Computed values

According to GGA-PBEsol, HgCd3Se2Te2 (P3m1) (remark: without LO-TO splitting) has a highest phonon wavenumber at q = 0 (without LO–TO splitting) of 187 1/cm. According to HSE, ZrRuCoIn (F-43m) has a formation energy per atom of -0.38 eV/atom. At the SOGGA level, tetragonal LaVO4 (I41/amd) shows a volume per atom of 14.8 Å3/atom. Experimentally, LaVO4 (P21/c) has a volume of 13.90 Å³/atom (293 K, diffraction). According to r²SCAN, MgZn<sub>6</sub>Se<sub>5</sub>Te<sub>2</sub> (R3m) (-1.6% biaxial strain in the (0001) plane) has a volume per atom of 24.3 Å3/atom. According to r²SCAN, FeAu (R-3m) (no spin) has a volume per atom of 14.0 Å3/atom. At the CHGNet 0.3.0 (machine-learned potential) level, SnGe4Te5 (Cm) (+2% uniaxial strain along [100], other dimensions held) (remark: doubtful) shows an E(ε) − E(0) of 1.223 meV/atom and a uniaxial stress (+ tensile, − compressive) of 0.498 GPa. At the PET-OMAD-S (machine-learned potential) level, ordered CaAl<sub>1.5</sub>Ga<sub>0.5</sub>Te<sub>4</sub> (C2) (remark: doubtful: it relaxed to a cell whose proportions differ from the given one's by over 8%) shows a formation energy per atom of -0.67 eV/atom. According to r²SCAN, ordered AgCuAl<sub>0.5</sub>In<sub>0.5</sub>GaSe<sub>2</sub>Te<sub>2</sub> (C2) (-1% biaxial strain in the (100) plane) has a d<sub>max</sub> from Ag to its first coordination shell of 2.748 angstrom and an ε<sub>zz</sub> (z normal to the (100) plane) of 0.818 %. According to HSE, ordered CrTa<sub>0.5</sub>Nb<sub>0.5</sub>C<sub>2</sub> (Imma) (Imma order with 46% unlike pairs) (remark: doubtful: it includes the strain energy of another functional's geometry) has a formation energy per atom of -0.24 eV/atom. According to HSEsol, an atomically thin sheet of Sn<sub>2</sub>HfS<sub>6</sub> has an ionisation energy of 7.30 eV. At the r²SCAN level, TiMoCo<sub>3</sub>Pt<sub>3</sub> (P-4m2) (on the lattice of TiMoCo3Al3) shows a calculated band gap E<sub>g</sub> of 0.00 eV. According to PET-MAD-S 1.6 (machine-learned potential), zinc orthosilicate (Zn<sub>2</sub>SiO<sub>4</sub>) (I-42d) (-3% uniaxial strain along [001]) has an E(ε) − E(0) of 2.687 meV/atom and a uniaxial stress (+ tensile, − compressive) of -2.490 GPa. At the MACE-MPA-0 (machine-learned potential) level, Cd<sub>7</sub>Sn<sub>2</sub> (P-31m) shows a polycrystalline shear modulus in the Voigt-Reuss-Hill approximation of 3.59 GPa, an E<sub>Hill</sub> of 10.41 GPa, a c<sub>11</sub> of 36.47 GPa, a c<sub>12</sub> of 33.15 GPa, a c<sub>13</sub> of 38.51 GPa and a c<sub>33</sub> of 52.13 GPa. At the GGA-PBEsol level, Au<sub>3</sub>Ge (Pm-3m) shows a calculated band gap E<sub>g</sub> of 0.00 eV. According to HISS, Co<sub>4</sub>Pd<sub>3</sub>Ni<sub>3</sub> (P3m1) (+2% uniaxial strain along [11-20]) has a calculated band gap E<sub>g</sub> of 0.00 eV. At the MACE-MPA-0 (machine-learned potential) level, MgCuHfO<sub>4</sub> (Imma) shows a polycrystalline shear modulus in the Voigt-Reuss-Hill approximation of 52.70 GPa, an E<sub>Hill</sub> of 139.1 GPa, a Voigt-Reuss-Hill Poisson ratio ν<sub>VRH</sub> of 0.320, a speed of sound (longitudinal, polycrystalline) of 5.463 km s⁻¹, a polycrystalline shear wave velocity of 2.812 km s⁻¹ and a θ<sub>D</sub> from the mean sound velocity of 412.3 K. At the rVV10 level, HfWS2Se2 (P-3m1) shows a formation energy per atom of -0.93 eV/atom. At the SCAN+rVV10 level, CoBiO<sub>3</sub> (Pm-3m) shows a maximum local spin moment of 0.000 Bohr magnetons. Experiment gives CoBiO3 (tetragonal, P4mm) an ordered moment of 3.24 μB (for Co). At the SevenNet-l3i5 (machine-learned potential) level, Ti<sub>2</sub>CrRuN<sub>4</sub> (P-6m2) shows a polycrystalline shear modulus in the Voigt-Reuss-Hill approximation of 58.26 GPa, an E<sub>Hill</sub> of 162.9 GPa, a c<sub>11</sub> of 383.2 GPa, a c<sub>12</sub> of 210.0 GPa, a c<sub>13</sub> of 153.0 GPa and a c<sub>33</sub> of 627.2 GPa. According to HSE, LaCmBr<sub>3</sub>Cl<sub>3</sub> (P-6) (-1.5% uniaxial strain along [11-20]) has a calculated band gap E<sub>g</sub> of 5.01 eV. According to HSE, Hf<sub>2</sub>MnCo<sub>3</sub> (R-3m) (-1.5% biaxial strain in the (0001) plane, other dimensions held) has a calculated band gap E<sub>g</sub> of 0.00 eV. According to r²SCAN, bismuth orthotantalate (BiTaO<sub>4</sub>) (P2/c) has a volume per atom of 13.4 Å3/atom. Experiment gives BiTaO4 (Pnna) a volume of 13.72 Å³/atom (diffraction). At the r²SCAN+rVV10 level, ScSb<sub>3</sub>Se<sub>6</sub> (R-3m) shows a formation energy per atom of -0.68 eV/atom. According to GGA-PBEsol, Ti<sub>4</sub>B<sub>2</sub>SnPb (P2/m) has a θ<sub>D</sub> from the mean sound velocity of 425.1 K.